| Compound | Space group | Theory | ΔHf [eV per atom] | experiment |
|---|---|---|---|---|
| Zr9C2N4 | P-3c1 | r²SCAN | -1.29 | - |
| Fe5Pd | P4/mmm | r²SCAN | -0.04 | - |
| RaMg2Sb2O8 | R-3 | r²SCAN | -2.18 | - |
| SiC4N4H10 | P21 | r²SCAN | -0.10 | - |
| PdSe2O5 | C2/c | HSE06+D3 | -0.65 | - |
| CsCl-type ScZn | - | r²SCAN | -0.41 | formation enthalpy -83 kJ/mol (298 K, high-temperature direct synthesis calorimetry) |
| Ag2MoO4 (silver molybdate) | Fd-3m | r2SCAN+rVV10 | -1.32 | formation enthalpy -840.9 kJ/mol |
| SrCa3O4 | C2/m | r2SCAN+U | -3.21 | - |
| AuTh4Se3 | I4/mmm | r2SCAN+rVV10 | -1.51 | - |
| Ba2Si3O8 (dibarium trisilicate) | P2_1/c | r2SCAN+rVV10 | -3.24 | formation enthalpy -4194 kJ/mol (298 K, calorimetry) |
| K2S (potassium sulfide) | Fm-3m | r2SCAN+rVV10 | -1.27 | formation enthalpy -367.8 kJ/mol (298 K) |
| Ba8Bi4H2O | I4/mmm | HSE | -1.26 | - |
| AcSb | Fm-3m | r2SCAN+rVV10 | -1.50 | - |
| BaCuN | C2/c | r²SCAN | -0.49 | - |
| HgZn2Se3 | Imm2 | r²SCAN | -0.64 | - |
| Li2Tl2GeTe4 | Ibam | HSEsol | -0.51 | - |
| HfTa3N6 | P21/m | r²SCAN | -1.38 | - |
| Ca2Pd2Bi | P4/mbm | r²SCAN | -0.73 | - |
| geikielite (magnesium titanate) | R-3 | PBE0 | -3.11 | formation enthalpy -1573 kJ/mol (geikielite, rhombohedral, 298 K) |
| RuRh4 | R-3m | optB86b-vdW | 0.01 | - |
| YB2C2 | P4/mbm | r²SCAN | -0.54 | - |
| Y3Ru2Hg | P-3m1 | r2SCAN+rVV10 | -0.38 | - |
| CdZn4O5 | P3m1 | r²SCAN | -1.51 | - |
| Fe2TiO5 (ferric titanate) | C2/c | r²SCAN | -2.27 | Fe2TiO5 (pseudobrookite, Cmcm): formation enthalpy -1753.5 kJ/mol, or -2.2717 eV/atom (298 K) |
| Bi2O2(C4O4) | C2/m | rev-vdW-DF2 | -0.86 | - |
| Fe4Ti2O9 | P1 | r2SCAN+U | -2.29 | - |
| FeAs4 | C222_1 | r²SCAN | -0.05 | - |
| Hf6CO | P-31c | r²SCAN | -1.01 | - |
| K2SnTe3 | Cmce | r2SCAN+rVV10 | -0.84 | - |
| Gd3InO6 | Ia-3 | r2SCAN+rVV10 | -3.27 | - |
| BaMnTeO6 | P312 | r²SCAN | -2.03 | - |
| SrCu3O4 | Pm-3n | r2SCAN+U | -1.33 | - |